Computed values

At the r2SCAN+rVV10 level, orthorhombic Mn2SiO4 (space group Pnma) shows a cohesive energy of 5.76 eV per atom.
According to AM05, monoclinic Pb2O3 (space group P21/c) has a theoretical band gap of 1.13 eV.
At the vdW-DF3-opt2 level, orthorhombic FeSi2 shows a net moment of 0.00 μB per atom.
At the vdW-DF3-opt2 level, monoclinic KEuPSe4 (space group P21/m) shows a net moment of 0.99 μB per atom.
At the TASK level, KCu3S2 (space group C2/m) (on the r2SCAN structure) shows a theoretical band gap of 1.53 eV. Experiment gives it a band gap of 1.46 eV (powder, UV-vis absorption).
According to vdW-DF3-opt2, CsCl-type GdRh has an energy of formation of -0.79 eV per atom. Measurements on it find a formation enthalpy of -140 kJ/mol (give or take 0.022, by direct synthesis calorimetry).
At the rev-vdW-DF2 level, B2 RuGa shows a net moment of 0.00 μB per atom.
According to PET-OMat (a learned potential that was trained on PBE), at its own relaxed structure and not DFT's, D8m Cr5Si3 has a volume of 11.8 Å³ per atom. When Cr5Si3 (I4/mcm) is measured, the volume is 12.18 Å³/atom (diffraction).
According to DFT-r2SCAN, spinel CuV2S4 has a volume of 17.1 Å³ per atom.
According to G₀W₀@r2SCAN, calcite-type GaBO3 (space group R-3c) (at the r2SCAN geometry) has a theoretical least direct gap of 7.27 eV.
At the DFT-r2SCAN level, chalcopyrite CdSiAs2 shows a static permittivity of 13.9.
According to optB88-vdW, zinc-blende GaN has an energy of formation of -0.57 eV per atom. In the lab, GaN (P63mc) shows a formation enthalpy of -37.7 kcal/mol (N2 equilibrium pressure).
According to SCAN, rock-salt AgCl (space group Fm-3m) has a longitudinal speed of sound of 3.39 km/s, a transverse speed of sound of 1.23 km/s and a Debye temperature of 148 K. Experimentally, it has a longitudinal speed of sound of 3.114 km/s (rock salt, 295 K, Hill average of single-crystal elastic constants, ultrasonic pulse), a transverse speed of sound of 1.194 km/s (rock salt, 293 K, Hill average of single-crystal constants, ultrasonic pulse) and a Debye temperature of 161 K (single crystal, from elastic constants).
At the G0W0 and the Wannier-Mott model, for the lowest exciton, which may be dark or indirect level, RbSb (space group P212121) (on the r2SCAN+rVV10 structure) (remark: with the binding by the Wannier–Mott model) shows a theoretical optical gap of 1.34 eV. Measurements on it find a band gap of 0.88 eV.
At the DFT-PBEsol level, orthorhombic GdFeO3 (space group Pnma) shows an electronic permittivity of 14.4.
According to HSE06+D3, L12 NbRh3 has a bulk modulus of 319 GPa.
At the revTPSS level, CuH (space group P63mc) shows a theoretical least direct gap of 1.43 eV.
At the r2SCANh level, rhombohedral AgTaO3 (space group R3c) shows a theoretical band gap of 3.21 eV.
At the LAK level, InTe-II shows a volume of 32.6 Å³ per atom. As measured, it has a volume of 29.22 Å³/atom (diffraction).
At the DFT-HSE06 level, Ba3Bi2TeO9 (space group P-3c1) shows a theoretical least direct gap of 3.27 eV.
At the vdW-DF-cx level, Ni4B3 (space group Pnma) shows a volume of 8.3 Å³ per atom. In the lab, Ni4B3 (Pnma) shows a volume of 8.36 Å³/atom (diffraction).
At the DFT (LDA) level, monoclinic Ca2AlNbO6 (space group P21/c) shows a static permittivity of 22.1. Experimentally, it has a static permittivity of 30 (dielectric resonator).
At the DFT-PBE level, layered perovskite La2Ti2O7 (space group P21) shows an energy of formation of -3.34 eV per atom.
At the vdW-DF3-opt2 level, orthorhombic Bi2I4O13 (space group P212121) shows an energy of formation of -0.73 eV per atom.
At the SCAN level, CaGeO3 perovskite (space group Pnma) shows a volume of 10.4 Å³ per atom. In the lab, it shows a volume of 10.32 Å³/atom (diffraction).
At the BLYP level, SmScO3 (space group Pnma) shows an energy of formation of -3.63 eV per atom.
At the rev-vdW-DF2 level, K2NiF4-type Sr2RuO4 shows a spin moment of Ru of 0.00 μB.
At the PBE+D3 level, orthorhombic Ag2SO4 (space group Fddd) shows a lattice constant a of 5.575 Å, a lattice constant b of 11.142 Å and a lattice constant c of 12.533 Å. Experimentally, Ag2SO4 (Fddd) has a = 5.796, b = 10.224, c = 12.667 Å (diffraction, on the paper's own axes).
At the DFT-r2SCAN level, B2 PdAl (space group Pm-3m) shows an energy of formation of -0.88 eV per atom. As measured, PdAl (phase not stated) has a formation enthalpy of -0.846 eV/atom (298 K).
At the r2SCAN+D4 level, NaCl-type YbS shows an elastic constant C33 of 187 GPa, an elastic constant C44 of 42.6 GPa and an elastic constant C66 of 42.6 GPa.
According to PET-OMATPES (a learned potential that was trained on r2SCAN), at its own relaxed structure and not DFT's, Ni2In-type MnPtGa has an energy of formation of -0.71 eV per atom.
According to HSE06+D3, rhombohedral TiF3 (space group R-3c) has a theoretical least direct gap of 2.87 eV.